First-principles data

According to LAK, BaGe2O6Pb (space group #123) (remark: doubtful: it includes the strain energy of another functional's geometry) has a heat of formation of -1.9 eV atom⁻¹.
At the PBE level, SrCaCu2Se4 (space group P4/mmm) (-1.5% biaxial strain in the (100) plane) shows a cell volume per atom of 24 Å³/atom.
At the PBEsol level, AlLa2O6Ru (space group #123) shows a heat of formation of -2.7 eV atom⁻¹.
At the PBE+U level, Sr4V2CO9 (space group Imm2) shows an a-axis length of 4.894 angstrom, a length of lattice vector b of 18.66 angstrom and a unit-cell edge length c of 5.018 angstrom.
At the PBEsol level, LuO7ScSi2 (space group #5) (biaxially strained by +0.8% in the (010) plane) (remark: doubtful) shows a hole effective mass (harmonic mean over directions) of 2.646 m₀.
At the SevenNet-l3i5 (machine-learned potential) level, S (space group #152) shows a cell volume per atom of 32 Å³/atom. Measurements on S (Fddd) find a volume of 25.78 Å³/atom (diffraction).
At the PBE level, LiHf5 (space group P-62m) shows a cell volume per atom of 22 Å³/atom.
According to WC, Ti3IrSi4 (space group Pm) has an average DOS within approximately ±0.2 eV of the Fermi level of 0.557 states/eV per atom.
According to mBJ, HfS8Ti2Zr (space group #6) has a calculated electronic band gap of 1.1 eV.
According to PBEsol, LaLuO3 (space group #156) has a calculated direct band gap of 4.331 eV. Experimentally, LaLuO3 (perovskite, Pnma) has an optical gap of 5.6 eV.
According to PBEsol, CGePbSn (space group #156) has a ⟨vF⟩ of 3.877 10⁵ m/s.
According to LDA, Al4SSe3 (space group #156) (biaxially strained by -1.5% in the (0001) plane) has an electron band mass of 0.81 m₀.
At the PBEsol level, Si8VW3 (space group #12) shows a cell volume per atom of 13 Å³/atom.
At the PBE0 level, hexagonal CdTe (wurtzite starting geometry) shows a calculated electronic band gap of 2.1 eV. Experimentally, CdTe (P63mc) has a band gap of 1.47 eV (film, UV-Vis absorption).
At the LDA level, AsGaIn4Sb4 (space group #166) (P = 1 GPa) shows a cell volume per atom of 25 Å³/atom.
According to PBE, Li2CuAlN2 (space group Pmn21) has a heat of formation of -0.5 eV atom⁻¹.